We ran HSE06 on PbAs (space group P63/mmc) and found that its calculated energy band gap is 0.00 eV.
We ran GGA-PBEsol on Sc₄Al₃Ge (space group Pmm2, No. 25) and found that its density of states within about 0.2 eV of the Fermi energy is 0.879 states/eV per atom.
We ran HSE06 on Zn₄TaNbO₉ (space group P3c1, No. 158) and found that its calculated smallest valence-to-conduction band gap at the same k-point is 4.538 eV.
We ran GGA-PBEsol on Hf4GaO8 (space group F-43m) and found that its incompressibility is 115 GPa.
When CsCuC₂ (space group P4/mmm, No. 123) is calculated with GGA-PBEsol, the average volume per atom is 27.5 A^3/atom.
We ran LDA on MoIrCo (space group P2₁/m, No. 11) (remark: doubtful: it includes the strain energy of another functional's geometry) and found that its E_form is -0.22 eV per atom.
When Ta3Ir2 (space group P4/mmm) is calculated with HSE06 (remark: doubtful: it includes the strain energy of another functional's geometry), the E_form is -0.57 eV per atom.
When KRb₅Au₂Br₄ (space group C2/m, No. 12) is calculated with HSE06, the calculated smallest valence-to-conduction band gap at the same k-point is 3.779 eV, the arithmetic mean of the Voigt and Reuss shear moduli is 6.12 GPa, the Hill Young's modulus EH is 15.57 GPa, the Voigt-Reuss-Hill Poisson ratio ν_VRH is 0.273, the isotropic aggregate VP is 2.258 km/s and the transverse elastic wave velocity in the polycrystal is 1.262 km/s.
When Li₅NBr₂ (space group Immm, No. 71) (+1.5% biaxial strain in the (001) plane) is calculated with LAK, the calculated energy band gap is 2.77 eV.
We ran r²SCAN on TiZnCu (space group P6/mmm, No. 191) and found that its E_form is -0.17 eV per atom.
When ZrPt₆Ag (space group P4/mmm, No. 123) (+2.4% biaxial strain in the (001) plane) is calculated with EAM (force field), the average volume per atom is 16.3 A^3/atom.
When La₂RhCuB₂N₂ (space group P4̄m2, No. 115) is calculated with HSE06, the E_form is -0.99 eV per atom.
When C₁₆H₁₀ZnN₄O₂ (space group P1̄, No. 2) (at 6 GPa) is calculated with N12, the direction-averaged hole mass mh (harmonic mean) is 1.706 m_0.
When scandium sesquiselenide (Sc₂Se₃) (space group Immm, No. 71) (on the lattice of Ag2Se3) is calculated with AM05, the density of states within about 0.2 eV of the Fermi energy is 0.715 states/eV per atom.
When La₄ZnAg₅ (space group Amm2, No. 38) is calculated with r²SCAN+SOC, the average volume per atom is 26.0 A^3/atom.
When Cd4SeSTe2 (space group I-4) is calculated with r²SCAN, the a-axis length is 6.288 Å, the lattice parameter c is 12.55 Å, the calculated density is 5.462 g/cm^3 and the average nearest-neighbor distance is 2.648 Å.
We ran PET-OMat-S (machine-learned potential) on CoAu3Ta4 (space group P-3m1) (remark: without LO-TO splitting) and found that its maximum zone-center phonon frequency (no LO-TO splitting) is 232 cm^-1.
We ran r²SCAN on CsHN2MoO9 (space group P21/c) and found that its average distance from the N site to its 4 nearest neighbors is 1.521 Å.
When CdZn3Se2Te2 (space group R3m) is calculated with r²SCAN+rVV10, the me* is 0.11 m_0.
We ran r²SCAN+D3(BJ) on C₁₈H₈S₄ (space group P2₁/c, No. 14) and found that its direction-averaged hole mass mh (harmonic mean) is 1.350 m_0.
When InAl₂GaSb₃As (space group Pm, No. 6) is calculated with PET-OMat-S (machine-learned potential), the arithmetic mean of the Voigt and Reuss shear moduli is 25.76 GPa, the Hill Young's modulus EH is 65.30 GPa, the Voigt-Reuss-Hill Poisson ratio ν_VRH is 0.267, the calculated Vickers hardness (empirical relation) is 3.890 GPa, the isotropic aggregate VP is 4.157 km/s and the transverse elastic wave velocity in the polycrystal is 2.342 km/s.
We ran PBEsol+DMFT on Mn2Cl2BrI (space group R3m) and found that its largest paramagnetic-state d-shell local moment at long times is 4.880 μB and its largest instantaneous d-electron local moment is 4.892 μB.
When germanium (Ge) is calculated with PET-OMat-S (machine-learned potential), the average volume per atom is 24.0 A^3/atom. In the lab, it shows a volume of 22.64 Å³/atom (298 K, diffraction).
We ran GGA-PBEsol on ScPd₆Bi (space group P4/mmm, No. 123) and found that its density of states within about 0.2 eV of the Fermi energy is 0.293 states/eV per atom.
When Fe₈Mn₃Pt₂Ni₃ (space group Amm2, No. 38) is calculated with GGA-PBEsol (remark: doubtful), the E_form is 0.02 eV per atom.
We ran HSE06+D3(BJ) on C14H14N4O4 (space group P-1) (-1.5% biaxial strain in the (001) plane) and found that its calculated energy band gap is 3.18 eV.
We ran rVV10 on C₈H₇BrO₂ (space group P1̄, No. 2) (remark: doubtful: the cell isn't fully relaxed) and found that its direction-averaged hole mass mh (harmonic mean) is 2.942 m_0.
When Sc₂GeO₅ (space group C2/c, No. 15) (+2% uniaxial strain along [010]) is calculated with GGA-PBEsol (remark: without LO-TO splitting), the maximum zone-center phonon frequency (no LO-TO splitting) is 810 cm^-1.
When copper aluminum sulfide (CuAlS₂) (space group P6₃/mmc, No. 194) is calculated with r²SCAN, the calculated energy band gap is 1.75 eV. Experimentally, CuAlS2 (chalcopyrite) has a band gap of 3.5 eV (approximate).
We ran HSE06 on Ca₂TiO₃F₂ (space group P4/nmm, No. 129) and found that its me* is 0.84 m_0.
When Mg₂CuInS₄ (space group I4̄2m, No. 121) is calculated with GGA-PBEsol, the incompressibility is 66 GPa.
We ran SG4 on VMo₃ (space group Fm3̄m, No. 225) (at 5 GPa) and found that its reflectance R at λ = 589 nm is 61.28 %, its refractive index n (λ = 589 nm) is 3.958, its optical constant k at λ = 589 nm is 4.038, its refractive index n (λ = 193 nm) is 0.806 and its optical constant k at λ = 193 nm is 3.185.